r2SCAN predicts that Ti4CoCu [P4/mmm] has an average DOS within approximately ±0.2 eV of the Fermi level of 0.598 states/eV per atom, a spin polarization around the Fermi energy of 3.02 % and a largest on-site spin moment of 1.167 μB.
MVS gives TaIrCo$_4$ [F-43m, No. 216] (+1.5% biaxial strain parallel to (001)) a total magnetic moment per atom of 1.25 Bohr magnetons per atom.
HSE06 predicts that Ag2HgSbTe4 [I-42m] has an average DOS within approximately ±0.2 eV of the Fermi level of 0.367 states/eV per atom.
r2SCAN+SOC gives Zr$_2$S [P6$_3$/mmc, No. 194] (at a pressure of 7.5 GPa) a computed electronic band gap of 0.00 eV.
evGW@r2SCAN predicts that nitronium nitrate (nitrogen pentoxide) (at a pressure of 0.5 GPa) has a computed minimum vertical band gap of 7.408 eV.
r2SCAN predicts that LiTiPb$_2$O$_6$ [I4/m, No. 87] has a formation energy from the elements of -1.71 eV atom⁻¹.
r2SCAN gives Al$_5$PAs$_3$Sb [Imm2, No. 44] (fixed Ga$_5$PAs$_3$Sb cell) a Debye temperature Θ$_D$ from the average sound velocity of 398.2 K.
r2SCAN predicts that Ca$_2$Ir$_3$As$_4$ [P4mm, No. 99] (under uniaxial strain of +1.5% in the [001] direction) (remark: doubtful) has an average DOS within approximately ±0.2 eV of the Fermi level of 0.371 states/eV per atom.
PBEsol gives TaSi$_3$C$_4$ [Amm2, No. 38] (at a pressure of 6 GPa) an average DOS within approximately ±0.2 eV of the Fermi level of 0.264 states/eV per atom.
vdW-DF2 predicts that In4Al2P3Sb2As [R3] has a cell volume per atom of 30.0 Å³/atom.
vdW-DF predicts that CsK$_2$Ag$_3$C$_6$ [C2/m, No. 12] (remark: doubtful) has a conduction-band effective mass of 0.56 mₑ.
LDA predicts that CrRh$_2$In [I4/mmm, No. 139] has a total magnetic moment per atom of 0.00 Bohr magnetons per atom.
PBEsol predicts that Ag$_3$SiTe$_4$ [I-42m, No. 121] has a density of 6.078 g/cm^3, a mean NN distance of 2.611 Å, a unit cell dimension a of 6.162 Å, a unit-cell parameter c of 12.40 Å and an average distance from the Ag site to its 4 nearest neighbors of 2.720 Å.
LDA predicts that HgZn$_3$SSe$_3$ [Cm, No. 8] has a computed minimum vertical band gap of 0.564 eV.
GW (G0W0@r2SCAN) predicts that CdI2 [R-3m] has a computed minimum vertical band gap of 3.764 eV. In experiments on CdI2 (P63mc), the smallest direct gap is 3.8 eV (at an unstated temperature, by optical reflectivity, on a single crystal).
SCAN predicts that Hf$_2$C [P-3m1, No. 164] has a computed electronic band gap of 0.00 eV.